First-principles data

Formula, Space group, System, Theory, Result, experimental value
beta-Sn3N4, P6_3/m, -, DFT-PBEsol, bulk modulus 114 GPa, "Sn3N4 (Fd-3m): bulk modulus = 158 GPa (powder, high-pressure X-ray diffraction in argon)"
monoclinic Ge3 Ni2 Pt2 Si1, Pm, under biaxial strain of +3% in the (010) plane, LAK, density of states within about 0.2 eV of the Fermi level 0.306 states/eV per atom, -